- Ti$_2$ZrSe$_4$Te$_2$ [P$\bar{3}$m1, #164]: HSE06+D3(BJ) theoretical VBM–CBM gap 0.00 eV
- Pb$_3$ZnS$_2$Te$_2$ [P3m1, #156]: hybrid DFT (HSE06) theoretical VBM–CBM gap 1.47 eV
- Mo2TiVO8 [Cmmm]: hybrid DFT (HSE06) (remark: not the ground state) theoretical VBM–CBM gap 0.00 eV
- C7H8N2O2 [Cc]: r2SCAN+rVV10 theoretical VBM–CBM gap 2.08 eV [observed: optical gap = 2.49 eV (powder, diffuse reflectance)]
- IrNi$_6$Au [P4/mmm, #123], same cell size and shape as IrNi$_6$Cu: PBEsol+DMFT theoretical VBM–CBM gap 0.00 eV
- C$_{30}$H$_{12}$O$_4$ [P$\bar{1}$, #2], at 2 GPa: r2SCAN+D3(BJ) theoretical VBM–CBM gap 1.35 eV [observed: C30H12O4 (P-1): optical gap = 2.2 eV (film, UV-vis absorption onset)]
- Sc$_2$In$_2$P$_3$F$_3$ [C2, #5]: sX-LDA theoretical VBM–CBM gap 0.86 eV
- wurtz-stannite AgCd$_2$GaS$_4$, -4.5% biaxial strain parallel to (001), zero out-of-plane strain: PBEsol+D3(BJ) theoretical VBM–CBM gap 1.09 eV [observed: unstrained AgCd2GaS4 (orthorhombic, Pmn21): optical gap = 2.15 eV (300 K)]
- Cu$_2$SiSe$_3$ [P2$_1$/c, #14], +1.5% biaxial strain parallel to (001): M11 (remark: doubtful: the k-points may have missed a band edge, or a crossing of bands) theoretical VBM–CBM gap 6.52 eV
- KInS$_2$ [Pna2$_1$, #33]: hybrid DFT (HSE06) theoretical VBM–CBM gap 3.15 eV
- La$_5$YAs$_6$ [C2/m, #12]: DFT (r2SCAN) theoretical VBM–CBM gap 0.00 eV
- ruthenium tetraphosphide (RuP$_4$) [C222$_1$, #20]: DFT-PBEsol theoretical VBM–CBM gap 0.67 eV [observed: RuP4 (r, CdP4 type, P21/c): band gap = 0.38 eV (powder, 300 to 500 K, thermal gap, twice the resistivity activation energy, resistivity vs temperature)]
- Ti$_4$TaCrGe$_4$ [P3m1, #156]: hybrid DFT (HSE06) theoretical VBM–CBM gap 0.00 eV
- MoWSi4 [P4/nmm], +2% biaxial strain in the (001) plane: hybrid DFT (HSE06) theoretical VBM–CBM gap 0.00 eV
- LiZn$_4$As$_3$ [R$\bar{3}$m, #166]: hybrid DFT (HSE06) theoretical VBM–CBM gap 0.59 eV
- Hg$_3$HfSe$_2$Br$_6$ [P2$_1$/c, #14]: HSE12s theoretical VBM–CBM gap 3.30 eV
- Cd$_2$SiGeO$_6$ [R$\bar{3}$, #148], R$\bar{3}$ atomic arrangement with 100% mixed pairs: hybrid DFT (HSE06) theoretical VBM–CBM gap 3.73 eV
- BaAuZn [Cmcm, #63]: hybrid DFT (HSE06) theoretical VBM–CBM gap 0.00 eV
- monoclinic SnZnCu2STe3 [Cm]: hybrid DFT (HSE06) (remark: doubtful) theoretical VBM–CBM gap 0.51 eV
- Sr$_3$Ti$_2$O$_7$ [I4/mmm, #139], same cell size and shape as Sr$_3$Ge$_2$O$_7$: DFT (r2SCAN) theoretical VBM–CBM gap 2.47 eV [observed: unstrained Sr3Ti2O7 (layered perovskite, I4/mmm): band gap = 3.2 eV]
- tricobalt nitride (Co$_3$N) [P6$_3$22, #182], +0.8% biaxial strain parallel to (10$\bar{1}$0): hybrid DFT (HSE06) theoretical VBM–CBM gap 0.00 eV
- TaGeW$_2$Si$_2$ [Amm2, #38], at 5 GPa: HSEsol theoretical VBM–CBM gap 0.00 eV
- TaVSe4 [P2/m]: rev-vdW-DF2 theoretical VBM–CBM gap 0.00 eV
- AgInTe2 [I-42d]: M11 theoretical VBM–CBM gap 5.02 eV [observed: band gap = 0.96 eV (chalcopyrite)]